First-principles data

Formula	Symmetry	System	Theory	Remark	Result	experiment
Ga$_{4}$NP$_{3}$	P$\bar{4}$m2, #115	Va$_\text{P}^{0}$ (site 1 of 2), 32-atom cell, from the pure elements	LDA	doubtful: it includes the strain energy of another functional's geometry	energy of formation 2.99 eV	-
LaAg2	Imma	(110) surface, 4.0 Å film	PBEsol	-	average distance from each atom to its closest neighbor 2.860 Å; extent of the slab's atomic coordinates along the surface normal 3.035 Å; minimum interatomic distance 2.837 Å	-
Ti$_{6}$NbMoCo$_{16}$	I$\bar{4}$2m, #121	-	PBE	-	calculated band gap E$_{g}$ 0.00 eV	-
cubic SrTiO3	Pm-3m	neutral Ti-on-Sr antisite, 40-atom cell	LDA	-	average outward breathing displacement of the defect's nearest neighbours -0.064 Å; maximum host-atom displacement 0.064 Å	-
TiSiC$_{2}$	P6$_{3}$mc, #186	(11$\bar{2}$0) slab, 4.8 Å film	PBEsol	-	IP 4.23 eV	-
rhombohedral WS$_{2}$	-	-	SevenNet-0+D3(BJ) (machine-learned potential)	-	atomic volume 17.4 Å^3/atom	volume 17.74 Å³/atom (diffraction)
LiZn$_{3}$	P6$_{3}$/mmc, #194	(0001) slab, 6.6 Å film	r²SCAN	-	density of states within about 0.2 eV of the Fermi energy 0.361 states/eV per atom	-
Ga4AlN3P2	Cm	-	r²SCAN	-	density of states within about 0.4 eV of the Fermi energy 0.036 states/eV per atom	-
FeSe	-	sheet	LDA	-	electron work function 4.53 eV	-
Ag8Br2SI5	P3m1	far pair	PBEsol	-	calculated largest energy gap near the Fermi level 0.950 eV; calculated highest occupied to lowest unoccupied eigenvalue gap 0.000 eV	-
B2 TiZn	-	(110) slab, 6.6 Å film	LDA	doubtful: it includes the strain energy of another functional's geometry	γ$_{surf}$ 2.21 J/m^2	-
AlGaN2	P-4m2	(100) surface, 7.9 Å film	PBE+D3(BJ)	-	IP 5.49 eV	-
RuIrZnSn	P4mm, #99	(110) slab, 6.6 Å film	PBEsol	-	γ$_{surf}$ 1.56 J/m^2	-
SnGeSSe	R3m, #160	(11$\bar{2}$0) slab, 6.0 Å film	LDA	-	IP 4.66 eV	-
TiTaAl$_{4}$	Amm2, #38	Fe$_\text{Al}$ (site 3 of 4), 1 in 24	r²SCAN	-	density of states within about 0.4 eV of the Fermi energy 0.388 states/eV per atom; spin polarization around the Fermi energy -3.70 %; total spin moment m$_{s}$ of the cell 2.098 μB; largest local spin magnetic moment μ$_{spin}$ 2.589 μB	-
Ag$_{2}$TlInI$_{4}$	I422, #97	-	PBEsol	-	hole effective mass m$_{h}$* harmonically averaged over directions 0.401 mₑ; Voigt–Reuss–Hill shear modulus 9.13 GPa; Hill Young's modulus E$_{H}$ 24.26 GPa; ω$_{max}$(Γ) of the simulation cell 137.7 cm^-1; mixing energy relative to AgTlI$_{2}$ and AgInI$_{2}$ in the I4/mcm structure 0.457 meV per atom; Poisson's ratio from the Hill-averaged bulk and shear moduli 0.329	-
Zn$_{3}$S$_{2}$Se	P3m1, #156	(11$\bar{2}$0) slab, 5.8 Å film	LDA	doubtful: it includes the strain energy of another functional's geometry	γ$_{surf}$ 0.62 J/m^2	-
Mg$_{4}$ZnHg$_{3}$Se$_{2}$Te$_{6}$	Cm, #8	-	PBEsol+D3(BJ)	-	calculated band gap E$_{g}$ 0.78 eV	-
FeCoB$_{2}$	Pmn2$_{1}$, #31	-	PBE	-	net magnetic moment μ 0.28 μB/atom	-
Sn$_{2}$SiGe$_{3}$	P3m1, #156	In$_\text{Sn}$ (site 2 of 2), 1 in 8	PBE	-	density of states within about 0.4 eV of the Fermi energy 0.139 states/eV per atom	-
Fe4PtNi3	Cmmm	Zn substituting for Pt, 1 in 4	PBE	-	density of states within about 0.4 eV of the Fermi energy 0.764 states/eV per atom; spin polarization around the Fermi energy -44.34 %; total spin moment m$_{s}$ of the cell 51.53 μB; largest local spin magnetic moment μ$_{spin}$ 2.719 μB	-
Cd$_{2}$Al$_{3}$InO$_{8}$	R$\bar{3}$m, #166	-	LDA	-	hole effective mass m$_{h}$* harmonically averaged over directions 1.732 mₑ; mixing energy relative to CdIn$_{2}$O$_{4}$ and CdAl$_{2}$O$_{4}$ in the Fd$\bar{3}$m structure 18.33 meV per atom	-
Si$_{3}$Ge$_{2}$Sn	Imm2, #44	Va$_\text{Ge}^{0}$ (next to 2 Ge and 2 Si), 30-atom cell	PBEsol	-	calculated highest occupied to lowest unoccupied eigenvalue gap 0.000 eV	-
In$_{2}$PSb	P3m1, #156	(11$\bar{2}$0) slab, 6.6 Å film	PBE	-	calculated lowest direct band-gap energy E$_{dir}$ 1.056 eV	-
GeSb$_{2}$Te$_{4}$	R3m, #160	sheet, 1 layer	vdW-DF2	-	calculated lowest direct band-gap energy E$_{dir}$ 0.600 eV	-
TaGaP	P$\bar{6}$2m, #189	-	PBEsol	-	formation enthalpy -0.25 eV atom⁻¹	-
Si$_{2}$GeC	P$\bar{4}$m2, #115	-	PET-MAD-S 1.6 (machine-learned potential)	-	ω$_{max}$(Γ) of the simulation cell 650.9 cm^-1	-
zinc-blende ZnTe	-	(110) slab, 6.4 Å film	PET-MAD-S 1.6 (machine-learned potential)	-	γ$_{surf}$ 0.38 J/m^2	surface energy 0.56 J/m² ((110) face, fracture energy, fracture experiments)
CdZnSeTe	P1	Cu substituting for Zn (next to 1 Se and 3 Te), 1 in 6	PBEsol+D3	doubtful: it includes the strain energy of another functional's geometry	substitutional energy 1.16 eV	-
CoAgAl$_{2}$	P4/mmm, #123	(110) slab, 8.0 Å film	PBEsol	-	density of states within about 0.2 eV of the Fermi energy 0.493 states/eV per atom; spin polarization around the Fermi energy -4.03 %; largest local spin magnetic moment μ$_{spin}$ 0.051 μB	-
TaNbC	P3m1	(11-20) surface, 4.7 Å film	PBE	-	electron work function 3.52 eV	-
MgGe$_{2}$ZnO$_{4}$	Cmmm, #65	-	RPBE	doubtful: it includes the strain energy of another functional's geometry	mixing energy relative to Mg$_{3}$ZnO$_{4}$ and Ge$_{3}$ZnO$_{4}$ in the Cmmm structure 69.90 meV per atom	-